First-principles data

r2SCAN gives rhombohedral Ga₅Al₂P₃Sb₄ (R3m) (+1% biaxial strain in the (0001) plane) a unit cell dimension a of 4.184 Å, a c lattice constant of 70.73 Å, a density of 4.565 g cm⁻³, an average nearest-neighbor distance ⟨dNN⟩ of 2.488 Å, a shortest Sb–X distance (X in the first shell) of 2.597 Å and a longest Sb bond length in the first coordination shell of 2.656 Å.
r2SCAN+rVV10 predicts that orthorhombic tungsten titanium molybdenum telluride WTiMo₂Te₈ (Imm2) has a unit cell dimension a of 3.580 Å, a length of lattice vector b of 28.07 Å, a c lattice constant of 6.242 Å, a density of 7.647 g cm⁻³ and an average nearest-neighbor distance ⟨dNN⟩ of 2.732 Å.
r2SCAN predicts that stannite Cu₂HgSnSe₄ (+2% biaxial strain in the (001) plane) has a unit cell dimension a of 5.985 Å, a c lattice constant of 11.17 Å, a density of 6.328 g cm⁻³, an average nearest-neighbor distance ⟨dNN⟩ of 2.487 Å, a shortest Cu–X distance (X in the first shell) of 2.433 Å and a longest Cu bond length in the first coordination shell of 2.433 Å. Experimentally, unstrained Cu2HgSnSe4 (tetragonal, I-42m) has a density of 6.514 g/cm³ (calculated from lattice parameters, X-ray). Experimentally, unstrained Cu2HgSnSe4 (I-42m) has a = 5.83 Å.
r2SCAN gives ε1-copper germanide (+1% biaxial strain in the (001) plane) a unit cell dimension a of 4.221 Å, a length of lattice vector b of 5.288 Å, a c lattice constant of 4.479 Å, a density of 8.745 g cm⁻³, an average nearest-neighbor distance ⟨dNN⟩ of 2.565 Å and a shortest Cu–X distance (X in the first shell) of 2.555 Å. Experimentally, Cu3Ge (Pmmn) has a = 4.2 Å (on the paper's own axes).
r2SCAN gives trigonal tantalum niobium tungsten carbide Ta₃NbW₂C₃ (P3m1) (P3m1 order with 25% unlike pairs) a unit cell dimension a of 3.097 Å, a c lattice constant of 14.48 Å, a density of 14.35 g cm⁻³ and an average nearest-neighbor distance ⟨dNN⟩ of 2.159 Å.
r2SCAN gives ZrRuSi (P-62m) a unit cell dimension a of 6.687 Å, a c lattice constant of 3.687 Å, a density of 7.689 g cm⁻³ and an average nearest-neighbor distance ⟨dNN⟩ of 2.577 Å. Experimentally, it has a = 6.684, c = 3.672 Å (diffraction).
PBEsol predicts that RhNi6Au (P4/mmm) has a unit cell dimension a of 3.597 Å, a c lattice constant of 7.223 Å, a density of 11.58 g cm⁻³ and an average nearest-neighbor distance ⟨dNN⟩ of 2.515 Å.
r2SCAN predicts that Sc4RuCo (I422) (at 2 GPa) has a unit cell dimension a of 6.270 Å, a c lattice constant of 5.733 Å, a density of 5.007 g cm⁻³, an average nearest-neighbor distance ⟨dNN⟩ of 2.715 Å, a shortest Sc–X distance (X in the first shell) of 2.715 Å and a longest Sc bond length in the first coordination shell of 2.715 Å.
HSE06+D3 predicts that monoclinic W₂TiS₅Te (Cm) (+0.5% biaxial strain in the (001) plane) has a unit cell dimension a of 16.14 Å, a length of lattice vector b of 3.263 Å, a c lattice constant of 7.451 Å, a density of 6.508 g cm⁻³, an average nearest-neighbor distance ⟨dNN⟩ of 2.417 Å and a shortest Te–X distance (X in the first shell) of 2.715 Å.
r2SCAN gives hexagonal intermetallic SrMn₂Al₉ (P6/mmm) a unit cell dimension a of 8.093 Å, a c lattice constant of 3.865 Å, a density of 3.336 g cm⁻³ and an average nearest-neighbor distance ⟨dNN⟩ of 2.551 Å.
r2SCAN+D3(BJ) gives C18H14O2Se2 (P-1) (at 2 GPa) a unit cell dimension a of 3.658 Å, a length of lattice vector b of 9.747 Å, a c lattice constant of 10.29 Å, a density of 2.052 g cm⁻³, an average nearest-neighbor distance ⟨dNN⟩ of 1.172 Å and a shortest Se–X distance (X in the first shell) of 1.863 Å.
r2SCAN+D3(BJ) predicts that trigonal Mo₃S₅Se (P3m1) has a unit cell dimension a of 3.193 Å, a c lattice constant of 18.57 Å, a density of 5.341 g cm⁻³ and an average nearest-neighbor distance ⟨dNN⟩ of 2.415 Å.
HSE06 predicts that tetragonal lanthanum silver sulfide La₅AgS₈ (I4̄) has a unit cell dimension a of 8.669 Å, a c lattice constant of 8.745 Å, a density of 5.351 g cm⁻³, an average nearest-neighbor distance ⟨dNN⟩ of 2.873 Å, a shortest La–X distance (X in the first shell) of 2.868 Å and a longest La bond length in the first coordination shell of 3.206 Å.
r2SCAN gives tetragonal intermetallic Li₈Cu (I4/mmm) a unit cell dimension a of 8.759 Å, a density of 1.245 g cm⁻³, an average nearest-neighbor distance ⟨dNN⟩ of 2.766 Å and a shortest Cu–X distance (X in the first shell) of 2.807 Å.
HSE06+D3 predicts that C6Cl2N2S4 (P21/c) (-1.2% biaxial strain in the (001) plane) has a unit cell dimension a of 3.935 Å, a length of lattice vector b of 8.030 Å, a c lattice constant of 15.62 Å, a density of 2.024 g cm⁻³, an average nearest-neighbor distance ⟨dNN⟩ of 1.480 Å and a shortest Cl–X distance (X in the first shell) of 1.701 Å. In experiments on C6Cl2N2S4 (P21/c), a = 3.85, b = 7.958, c = 15.528 Å (293 K, X-ray diffraction, on the paper's own axes).
HSE06 predicts that triclinic Pd₂Si₅GeP₄ (P1) (-4.5% uniaxial strain along [010]) has a unit cell dimension a of 4.924 Å, a length of lattice vector b of 5.294 Å, a c lattice constant of 8.187 Å, a density of 4.505 g cm⁻³, an average nearest-neighbor distance ⟨dNN⟩ of 2.270 Å and a shortest Si–X distance (X in the first shell) of 2.212 Å.
r2SCAN gives trigonal ZrNb₂Si₂C₅ (P3m1) a unit cell dimension a of 3.298 Å, a c lattice constant of 13.88 Å, a density of 4.994 g cm⁻³ and an average nearest-neighbor distance ⟨dNN⟩ of 1.981 Å.
r2SCAN predicts that rhombohedral titanium gallium nitride Ti₅Ga₂N₃ (R3̄m) (at 2 GPa) has a unit cell dimension a of 2.990 Å, a c lattice constant of 46.97 Å, a density of 5.766 g cm⁻³, an average nearest-neighbor distance ⟨dNN⟩ of 2.213 Å, a shortest Ga–X distance (X in the first shell) of 2.749 Å and a longest Ga bond length in the first coordination shell of 2.990 Å.
r2SCAN predicts that trigonal ordered Sn₁.₂₅Si₀.₇₅Pb (P3m1) (at 1 GPa) has a unit cell dimension a of 4.474 Å, a c lattice constant of 22.39 Å, a density of 6.447 g cm⁻³, an average nearest-neighbor distance ⟨dNN⟩ of 2.700 Å, a shortest Pb–X distance (X in the first shell) of 2.695 Å and a longest Pb bond length in the first coordination shell of 2.977 Å.
r2SCAN gives rhombohedral magnesium titanium tantalum oxide MgTi₂TaO₆ (R3) a unit cell dimension a of 5.162 Å, a c lattice constant of 13.82 Å, a density of 6.198 g cm⁻³, an average nearest-neighbor distance ⟨dNN⟩ of 2.011 Å, a shortest O–X distance (X in the first shell) of 1.975 Å and a longest O bond length in the first coordination shell of 2.141 Å.
r2SCAN predicts that Ta8Ru3Zn (P4/mmm) has a unit cell dimension a of 3.210 Å, a c lattice constant of 19.21 Å, a density of 15.24 g cm⁻³, an average nearest-neighbor distance ⟨dNN⟩ of 2.754 Å, a shortest Ta–X distance (X in the first shell) of 2.727 Å and a longest Ta bond length in the first coordination shell of 3.270 Å.
r2SCAN gives tetragonal intermetallic TaNbRu₃Co₃ (P4̄m2) a unit cell dimension a of 3.768 Å, a c lattice constant of 7.440 Å, a density of 11.85 g cm⁻³ and an average nearest-neighbor distance ⟨dNN⟩ of 2.625 Å.
r2SCAN predicts that monoclinic intermetallic Ag₂In₃Sn (C2/m) has a unit cell dimension a of 10.26 Å, a length of lattice vector b of 4.477 Å, a c lattice constant of 6.169 Å, a density of 8.235 g cm⁻³, an average nearest-neighbor distance ⟨dNN⟩ of 3.009 Å and a ∠(a, c) of the conventional cell of 104.9 degrees.
PBEsol gives Ni6Ge2Si (P-62m) a unit cell dimension a of 6.407 Å, a c lattice constant of 2.857 Å, a density of 8.591 g cm⁻³ and an average nearest-neighbor distance ⟨dNN⟩ of 2.329 Å.